Computed values

Q: What does r²SCAN give for MgZn3Te4 (space group Amm2) (+0.75% biaxial strain in the (001) plane)?
A: The longest Zn bond length in the first coordination shell is 2.693 Å and the lattice strain Δd/d_0 of the (001) planes is -0.871 %.

Task: estimate the HSE result for a sheet of Ga2SeS.
Answer: calculated direct gap E_g,dir 3.047 eV

Task: estimate the LAK result for intermetallic AgNi2Al3 (space group P2/m) (remark: doubtful: it includes the strain energy of another functional's geometry).
Answer: formation enthalpy -0.25 eV atom⁻¹

Q: What does r²SCAN give for Cs2BaZrS4 (space group P-3m1)?
A: The density of electronic states g(E) within roughly 0.2 eV on either side of the Fermi level is 0.799 states/eV per atom.

Q: What does r2SCAN+D3(BJ) give for SnW2MoS8 (space group P3m1) (-3% uniaxial strain along [11-20])?
A: The average strain perpendicular to the loading direction is 0.619 %.

Task: estimate the MS2 result for the potassium lanthanum ruthenium oxide KLaRu2O6 (space group P4/mmm) (remark: doubtful: it includes the strain energy of another functional's geometry).
Answer: formation enthalpy -1.78 eV atom⁻¹

Task: estimate the MACE-MPA-0 (machine-learned potential) result for ferroelectric orthorhombic HfO2.
Answer: formation enthalpy -3.71 eV atom⁻¹
Measurements on HfO2 (phase not stated) find a formation enthalpy of -1113.7 kJ/mol, or -3.8476 eV/atom.

Q: What does r2SCAN+rVV10 give for a sheet of tungsten rhenium selenide WReSe4?
A: The work function is 4.90 eV.

Q: What does SevenNet-0 (machine-learned potential) give for SnSi2Ge3 (space group Imm2) (-1.2% biaxial strain in the (001) plane)?
A: The ΔE vs. the undeformed cell is 1.595 meV atom⁻¹ and the average in-plane stress (tensile positive) is -0.895 GPa.

Task: estimate the PBE+D3(BJ) result for Cl2MoP2Re (space group P-6m2) (pressure: 3 GPa).
Answer: density of electronic states g(E) within roughly 0.2 eV on either side of the Fermi level 0.798 states/eV per atom

Q: What does LDA give for the gold niobium phosphide AuNbP2 (space group R-3m)?
A: The density of electronic states g(E) within roughly 0.2 eV on either side of the Fermi level is 0.403 states/eV per atom and the Fermi-surface average of v_F is 3.747 10⁵ m/s.

Q: What does LDA give for Br3Cl3Cu2Rb2 (space group Cm) (remark: doubtful)?
A: The lowest ω_opt(Γ) (< 0 if imaginary) is 46.76 1/cm.

Task: estimate the LDA result for MoS2Se2W (space group Cm).
Answer: electron band mass 0.65 m0

Task: estimate the GGA-PBEsol result for tetragonal As2BaFe2 (space group I4/mmm).
Answer: cell volume per atom 19.1 Å³/atom
Experimentally, it has a volume of 20.43 Å³/atom (293 K, diffraction).

Task: estimate the GGA-PBEsol result for CsF6KSi (space group F-43m) (+1.5% strain applied along the [110] axis).
Answer: cell volume per atom 17.4 Å³/atom

Task: estimate the Stillinger-Weber (force field) result for ordered Hg0.5Zn0.5Se (space group P3m1) (remark: without LO-TO splitting).
Answer: highest phonon wavenumber at q = 0 (without LO–TO splitting) 323 1/cm

Q: What does GGA-PBE give for the scandium gold iron oxide ScAu2FeO4 (space group C2/m) (biaxially strained by +1% in the (001) plane, cell otherwise fixed)?
A: The maximum local spin moment is 3.829 μ_B, the ΔE vs. the undeformed cell is 1.790 meV atom⁻¹ and the average in-plane stress (tensile positive) is 2.465 GPa.

Q: What does WC give for InAgSi2O6 (space group I-42m) (at 8 GPa)?
A: The calculated direct gap E_g,dir is 1.255 eV.

Task: estimate the r2SCAN+rVV10 result for HfNbSTe3 (space group P3m1) (in the unit cell of NbReSTe3).
Answer: calculated band-gap energy 0.00 eV

Task: estimate the GGA-PBEsol result for CsRbSiBrI5 (space group Imm2) (+2.4% biaxial strain in the (001) plane, other dimensions held).
Answer: calculated direct gap E_g,dir 0.312 eV

Task: estimate the GGA-PBE result for WMoRuCo (space group Pmmm).
Answer: density of electronic states g(E) within roughly 0.2 eV on either side of the Fermi level 0.855 states/eV per atom and Fermi-surface average of v_F 5.031 10⁵ m/s

Task: estimate the GGA-PBE result for the neodymium copper manganese arsenide Nd2Cu9Mn3As7 (space group Pm) (remark: 4f levels left out).
Answer: calculated band gap on the k-point mesh, which may exceed the true gap (0 if below 0.1 eV) 0.00 eV

Task: estimate the MACE-MPA-0+D3(BJ) (machine-learned potential) result for ordered MoSe1.5Te0.5 (space group P3m1) (-1.5% strain applied along the [11-20] axis).
Answer: cell volume per atom 21.2 Å³/atom

Q: What does GGA-PBE give for Hf3P2S3 (space group P-62m) (ε_biax = +1% in the (0001) plane)?
A: The lattice strain Δd/d_0 of the (0001) planes is -0.496 %.